Calculated properties

PET-MAD-S 1.6 (machine-learned potential) gives HfNbCN (R3m, no. 160) ((0001) plane strained biaxially by +3%) a strain energy per atom of 26.81 meV atom⁻¹ and a mean in-plane stress (negative in compression) of 12.17 GPa.
HSE06@PBE gives GeSi5 (P3m1) (at 1 GPa) a calculated minimum direct band gap of 1.878 eV.
r²SCAN predicts that ordered CdTe0.5Se0.5 (P-4m2, no. 115) ((110) plane strained biaxially by -3.6%) has a CBM effective mass of 0.09 m_e.
GGA-PBEsol gives Cu2InAlO4 (C2/m, no. 12) (under uniaxial strain of -1% in the [100] direction) a volume of 11.7 A^3/atom.
r²SCAN+D3(BJ) predicts that ordered W0.25Mo0.75S2 (Imm2, no. 44) (under uniaxial strain of -3% in the [001] direction) has a lattice constant a of 3.195 Å, a cell length b of 24.77 Å, a lattice parameter c of 5.327 Å, a density of 5.737 g cm⁻³, a mean nearest-neighbour distance of 2.377 Å and a shortest Mo–X distance (X in the first shell) of 2.376 Å.
DFT-LDA gives Ga2AlAsSb2 (P3m1, no. 156) a volume of 26.1 A^3/atom.
LDA+U predicts that ScBi2FeO6 (R3) (+0.75% biaxial strain in the (0001) plane) (remark: not the ground state) has a highest spin moment of any atom of 4.202 μ_B.
HSEsol predicts that a 2D slab of ordered GaSe0.75S0.25 (under an in-plane biaxial strain of +0.5%) has an ionization potential (IP) of 6.51 eV.
PET-MAD-S 1.6+D3(BJ) (machine-learned potential) gives TaNbO5 (Pmn2_1, no. 31) ((010) plane strained biaxially by +1.5%) a volume of 14.1 A^3/atom.
As measured, unstrained BiSbO4 (C2/c) has a volume of 12.86 Å³/atom (293 K, diffraction). GGA-PBE predicts that bismuth antimonate (BiSbO4) (Cmmm, no. 65) (under uniaxial strain of +1.6% in the [010] direction) has a volume of 14.9 A^3/atom.
BLYP predicts that LiAg2Al (P4/mmm) has a heat of formation of -0.24 eV/atom.
GGA-PBEsol gives a 2D slab of WMoS2Se2 (under an in-plane biaxial strain of +1.5%) a strain energy per atom of 6.537 meV atom⁻¹ and a mean in-plane 2D stress (positive = tensile) of 2.290 N/m.